DFT results

At the vdW-DF-cx level, fcc aluminum shows a mean density of states in a window of roughly ±0.2 eV centred on EF of 0.385 states/eV per atom, a Fermi velocity averaged over the Fermi surface of 14.83 10⁵ m/s, a VRH shear modulus G of 33.72 GPa, a Young's modulus (Voigt–Reuss–Hill average) of 88.72 GPa, an elastic stiffness constant C11 of 119.1 GPa and an elastic stiffness constant C12 of 60.77 GPa. Measurements on Al (Fm-3m) find a shear modulus of 25 GPa (approximate), a Young's modulus of 70 GPa (bulk), a C11 of 108 GPa (fcc) and a C12 of 60.8 GPa (fcc, single crystal). According to SevenNet-l3i5 (machine-learned potential), MnZnOS (P3m1) (uniaxially strained by -1.5% along [0001]) has a wavenumber of the lowest-lying optical phonon at the Brillouin zone centre (negative if imaginary) of 78.28 cm⁻¹. According to HSE06 hybrid DFT, Sr2ZrRuO6 (I4/m) has a calculated electronic band gap of 0.00 eV. At the GFN1-xTB (tight binding) level, rock-salt titanium mononitride (Fm-3m) (uniaxially strained by -1.2% along [111]) (remark: without LO-TO splitting) shows an ω_max(Γ) of 291 cm⁻¹. At the r2SCAN meta-GGA level, HfZrGe2O8 (P2) (-0.5% biaxial strain in the (100) plane) shows an energy relative to the unstrained structure of 0.519 meV/atom and a half-trace of the in-plane stress tensor (compression negative) of -1.157 GPa. At the DFT (PBEsol) level, lanthanum indium gallium oxide (La2InGaO6) (R3) shows an elastic stiffness constant C33 of 164.2 GPa, an elastic stiffness constant C44 of 37.60 GPa and an orientationally averaged effective hole mass (harmonic average) of 1.587 m_0. At the DFT-LDA level, FeB-type zirconium monosilicide shows a mean density of states in a window of roughly ±0.2 eV centred on EF of 0.255 states/eV per atom, a VRH shear modulus G of 103.3 GPa, a Young's modulus (Voigt–Reuss–Hill average) of 254.7 GPa, an isotropic Poisson ratio (VRH) of 0.232, an aggregate compressional wave velocity VP of 7.114 km s⁻¹ and a transverse elastic wave velocity in the polycrystal of 4.201 km s⁻¹. According to PET-MAD-S 1.6+D3(BJ) (machine-learned potential), ordered Mg0.5Zn0.5Cl2 (P-4m2) (uniaxially strained by +2% along [110]) has a volume of 24.6 Å^3/atom. According to DFT (PBEsol), a sheet of Mo2SSe3 (-1.5% biaxial strain in its plane) (remark: doubtful) has an electron band mass of 0.91 m_0. At the DFT (PBE) level, cesium iron sulfide (CsFeS2) (Immm) (-1.5% biaxial strain parallel to (001)) shows a calculated Eg^dir of 0.987 eV. At the SCAN level, PbHfO2S (P4/mmm) (pressure: 9 GPa) shows a calculated electronic band gap of 1.43 eV. At the DFT (PBEsol) level, YHf2Zr (Pmm2) shows a mean density of states in a window of roughly ±0.2 eV centred on EF of 0.821 states/eV per atom, a Fermi velocity averaged over the Fermi surface of 2.787 10⁵ m/s, a VRH shear modulus G of 50.21 GPa, a Young's modulus (Voigt–Reuss–Hill average) of 126.0 GPa, an isotropic Poisson ratio (VRH) of 0.254 and an aggregate compressional wave velocity VP of 4.016 km s⁻¹. According to DFT (PBE), tantalum niobium selenide (TaNbSe3) (P21/m) has an a-axis length of 6.651 Å, a b lattice parameter of 3.434 Å, a unit-cell edge length c of 9.262 Å, a ρ_calc of 8.271 g/cm^3, a ⟨dNN⟩ of 2.585 Å and an interaxial angle β in the conventional cell of 104.2 deg. At the EAM (force field) level, intermetallic FeCo7 (Fmmm) (remark: without LO-TO splitting) shows an ω_max(Γ) of 313 cm⁻¹. At the r2SCAN meta-GGA level, barium zirconium titanium oxide (Ba2ZrTiO6) (Fm-3m) (-1.5% uniaxial deformation along [111], cell otherwise fixed) shows a calculated Eg^dir of 2.793 eV. According to RPBE, vanadium tungsten nitride (VW2N3) (R32) (R32 chemical order, 58% hetero-pairs) (remark: doubtful: it includes the strain energy of another functional's geometry) has a ΔE relative to the R32 ordered structure (67% unlike pairs) of 7.922 meV/atom. At the PBE+U level, Ag2CoSiO4 (Pc) shows a calculated band gap on the k-point mesh, which may exceed the true gap (0 if below 0.1 eV) of 0.48 eV. According to HSE06@PBE, ordered MoSe1.75Te0.25 (Cm) has a calculated electronic band gap of 1.22 eV. At the PBE0@PBE level, cadmium sulphide (P63mc) (at the lattice parameters of CdSe) shows a calculated electronic band gap of 2.50 eV. When unstrained CdS (P63mc) is measured, the band gap is 2.42 eV. According to PET-MAD-S 1.6 (machine-learned potential), a sheet of SnPtS2Se2 (+2.4% biaxial strain in its plane) has an energy relative to the unstrained structure of 13.26 meV/atom and an average in-plane stress (tensile positive) of 2.148 N/m. According to DFT (PBEsol), ordered Al0.25Ga0.75P (P-43m) (-2.4% biaxial strain parallel to (001)) has an electron band mass of 0.31 m_0. According to DFT (PBE), a 2D form of BiSbSeTe2 (remark: doubtful) has an E_vac − E_CBM of 4.49 eV. According to DFT (PBEsol), Si6Ge5Sn (P3m1) (+2% uniaxial deformation along [0001], cell otherwise fixed) has a ⟨dNN⟩ of 2.435 Å, a shortest Ge nearest-neighbour distance of 2.433 Å and a longest Ge bond length in the first coordination shell of 2.556 Å. According to PBE+U, calcium lanthanum chromium oxide (Ca3LaCr2O8) (Amm2) has an a-axis length of 5.382 Å, a b lattice parameter of 5.382 Å and a unit-cell edge length c of 12.19 Å. According to RPBE, In2AlN3 (I-4m2) has a calculated electronic band gap of 0.47 eV. At the MACE-MPA-0 (machine-learned potential) level, magnesium lanthanum yttrium oxide (MgLaYO4) (I4mm) shows a wavenumber of the lowest-lying optical phonon at the Brillouin zone centre (negative if imaginary) of -98.89 cm⁻¹. At the MACE-MPA-0 (machine-learned potential) level, Sr2HgB2O6 (R-3m) shows a wavenumber of the lowest-lying optical phonon at the Brillouin zone centre (negative if imaginary) of 52.60 cm⁻¹. At the DFT (PBEsol) level, W2MoSi6 (C222) (at 5 GPa) shows a longest W bond length in the first coordination shell of 2.644 Å and a relative volume change of -2.059 %. According to HSE06@PBE, BiBr3 (P-3) has a calculated Eg^dir of 3.585 eV. At the DFT (PBE) level, sodium zinc oxide (Na2ZnO2) (Ibam) (remark: doubtful) shows an orientationally averaged effective hole mass (harmonic average) of 1.371 m_0. According to DFT-LDA, barium lead hafnium oxide (BaPbHf2O6) (P4/mmm) (-3% biaxial strain parallel to (001)) has a volume of 13.0 Å^3/atom. According to PET-MAD-S 1.6 (machine-learned potential), Zn4SSeTe2 (Cm) has a bulk modulus of 55 GPa.